Simulation summary

crystal & symmetry & case & experiment & theory & result \\
\hline
NaGa4 & I4/mmm & - & a = 4.23, c = 11.272 Å (diffraction) & r2SCAN & density 5.122 g/cm³; mean distance to the nearest neighbour 2.673 Å; lattice constant a 4.191 Å; mean distance from the Na site to its 16 nearest neighbours 3.348 Å \\
PdNi$_2$Tl & P4/mmm & - & - & AM05+SOC & density of states within about 0.2 eV of the Fermi level 1.148 states/eV per atom; largest spin moment on one atom 0.312 μB; largest orbital moment on one atom, in size 0.033 μB \\
ZrSi$_4$C$_5$ & I$\bar{4}$ & - & - & HSE06 & formation energy -0.2 eV/atom \\
Al$_5$PAs$_2$Sb$_2$ & Imm2 & - & - & r2SCAN & hole mass (harmonic mean over directions) 0.256 m_e \\
BaCu$_3$O$_4$ & Cmmm & +4.5% uniaxial strain along [001] & - & r2SCAN & lowest optical phonon at the zone centre (negative if imaginary) 97.09 cm⁻¹ \\
CH$_3$Cl & Cmc2$_1$ & at 6 GPa & - & PBEsol+D3(BJ) & theoretical smallest direct gap 5.403 eV \\
PtNiAl$_2$ & I$\bar{4}$m2 & - & - & RPA@r2SCAN & energy relative to the Fm-3m structure 44.16 meV/atom \\
SrAg$_4$Sb$_2$ & R$\bar{3}$m & +1% uniaxial strain along [11-20] & unstrained SrAg4Sb2 (R-3m): volume = 23.19 Å³/atom (295 K, diffraction) & PET-OMat-S (machine-learned potential) & volume 24 Å³/atom \\